- BiOSbSr4 (I4mm): r²SCAN lattice constant a 4.987 Å, lattice constant c 17.66 Å, density 5.272 g/cm³, mean distance to the nearest neighbour 2.883 Å
- chalcopyrite As2GeMg, under an applied pressure of 2 GPa: GW (G₀W₀@HSE06) calculated band gap 1.97 eV
- Ga2InSe2 (R3m): DFT-LDA lowest optical phonon at the zone centre (negative if imaginary) 75.34 cm⁻¹
- Al4As3GaP2 (R3m): HSE calculated smallest direct gap 2.402 eV, hole mass (harmonic mean over directions) 0.265 m_e
- GaInN4Sc2 (Pm): HSE mean distance from the Ga site to its 4 nearest neighbours 1.992 Å
- CdLi2Se4Sn (I-42m): r²SCAN energy of formation -0.93 eV/atom
- CdSe6Zn5 (P3m1): GGA-PBEsol energy of formation -0.64 eV/atom
- Cu2In2SSe3 (C2), under an applied pressure of 4 GPa: SevenNet-l3i5 (machine-learned potential) lowest optical phonon at the zone centre (negative if imaginary) 44.03 cm⁻¹
- MoSi8VW2 (Pmmm): r²SCAN energy of formation -0.38 eV/atom
- I3Li2Tl (P-4m2): GGA-PBEsol mean electron mass 0.44 m_e
- CdZn3Te4 (R3m), +1.5% uniaxial strain along [11-20]: PBE0 calculated band gap 2.51 eV
- AgBa2Ga (R3m): GGA-PBEsol density of states within about 0.2 eV of the Fermi level 0.690 states/eV per atom, shear modulus (Hill average) 6.75 GPa, Young's modulus (Hill average) 17.50 GPa, elastic constant C11 41.04 GPa, elastic constant C12 15.55 GPa, elastic constant C13 8.46 GPa
- SiTa2 (I4/mcm): HSE density of states within about 0.2 eV of the Fermi level 0.378 states/eV per atom
- Ba2Ge2RhRu (P-4m2): GGA-PBEsol lowest optical phonon at the zone centre (negative if imaginary) 72.05 cm⁻¹
- Au2Ti3 (I4/mmm): GGA-PBEsol (remark: without LO-TO splitting) top optical phonon 272 cm-1
- F5K2MoO (I4mm): r²SCAN+D3(BJ)-ATM energy of formation -2.88 eV/atom
- Br3Te (Cm): HSE06+D3 lowest optical phonon at the zone centre (negative if imaginary) 21.61 cm⁻¹
- ScNbC2 (R-3m): r²SCAN-L volume 11.8 Å³/atom
- RbK2H2F (I4/mmm), +0.75% biaxial strain in the (001) plane: MS1 volume 23.4 Å³/atom
- Cs2SrZn2Se2S2 (C2/m): GGA-PBEsol bulk modulus 28 GPa
- Cd2SeTe3Zn2 (Amm2): HISS+SOC highest zone-centre vibration of the computed cell 185.6 cm⁻¹
- MgO (R-3m): DD-r²SCANH calculated band gap 7.81 eV; vs lab value: MgO (rock salt, Fm-3m): band gap = 7.7 eV
- hexagonal β-CCuNS: WC volume 16.8 Å³/atom; vs lab value: CCuNS (Pbca): volume = 16.53 Å³/atom (diffraction)
- AsBiCa2Mg (Cmc21): r²SCAN mean electron mass 0.34 m_e